First-principles data

tetragonal Ag$_{3}$H$_{2}$F (I4/mmm)
functional: HSE
computed smallest direct gap: 1.815 eV
hole mass (harmonic mean over directions): 0.337 m_e

orthorhombic CrAu$_{5}$ (Cmmm), -2.25% (001) biaxial strain
functional: PBEsol+SOC
density of states within about 0.4 eV of the Fermi level: 0.444 states/eV per atom
largest spin moment on one atom: 3.556 μB
largest orbital moment on one atom, in size: 0.027 μB

trigonal InSbCl$_{6}$ (P312)
functional: vdW-DF-cx
elastic constant C13: 2.41 GPa
elastic constant C33: 13.84 GPa
elastic constant C44: 2.96 GPa
Poisson's ratio (Hill average): 0.298

rhombohedral CsTl$_{2}$InCl$_{6}$ (R3), lattice fixed to that of CsK$_{2}$InCl$_{6}$
functional: r²SCAN
lowest optical phonon at the zone centre (negative if imaginary): 28.20 cm⁻¹

LaPdGaN (P4/nmm)
functional: r²SCAN
volume: 18 Å³/atom

triclinic NaICl (P1)
functional: GGA-PBEsol
density: 3.231 g/cm³
mean distance to the nearest neighbour: 2.730 Å
lattice constant a: 4.135 Å
lattice constant b: 4.212 Å
lattice constant c: 11.00 Å
mean distance from the Na site to its first shell of neighbours: 3.123 Å

AlSnSeS (Ima2)
functional: GGA-PBEsol
formation energy: -0.7 eV/atom

MnFeB2 (Amm2)
functional: SevenNet-l3i5 (machine-learned potential)
lowest optical phonon at the zone centre (negative if imaginary): 186.2 cm⁻¹

tetragonal Ga$_{4}$NAs$_{2}$Bi (I$\bar{4}$2m)
functional: r²SCAN
volume: 21 Å³/atom

monoclinic Sr$_{2}$Ca$_{4}$TeSe$_{4}$S (C2)
functional: optB86b-vdW
remark: doubtful: it includes the strain energy of another functional's geometry
energy of mixing from Sr2Ca4TeSe5 and Sr2Ca4TeS5 in the C2 structure: 1.623 meV/atom

ThCr2Si2-type BaRh$_{2}$As$_{2}$
functional: r²SCAN
density: 7.652 g/cm³
mean distance to the nearest neighbour: 2.643 Å
lattice constant a: 4.051 Å
lattice constant c: 13.04 Å
mean distance from the As site to its 4 nearest neighbours: 2.446 Å
experiment: a = 4.053, c = 12.77 Å (tetragonal ThCr2Si2 type, single crystal X-ray diffraction)

tetragonal MgAuZn$_{2}$Se$_{4}$ (I$\bar{4}$2m)
functional: r²SCAN
remark: without LO-TO splitting
highest zone-center phonon: 290 cm-1

tetragonal K$_{4}$GaI$_{5}$ (I4)
functional: GGA-PBEsol
remark: without LO-TO splitting
highest zone-center phonon: 116 cm-1

tetragonal LaPbO$_{2}$Br (I4mm), +2% (001) biaxial strain
functional: r²SCAN
lowest optical phonon at the zone centre (negative if imaginary): 57.50 cm⁻¹
mean electronic relative permittivity: 4.547
long-wavelength refractive index (mean over directions): 2.132
birefringence (extraordinary less ordinary index): -0.129

orthorhombic RbKPdBr$_{4}$ (Pmmm)
functional: LDA
remark: without LO-TO splitting
highest zone-center phonon: 270 cm-1

cubic Li$_{3}$NbTe$_{4}$ (P$\bar{4}$3m)
functional: GGA-PBEsol
formation energy: -0.6 eV/atom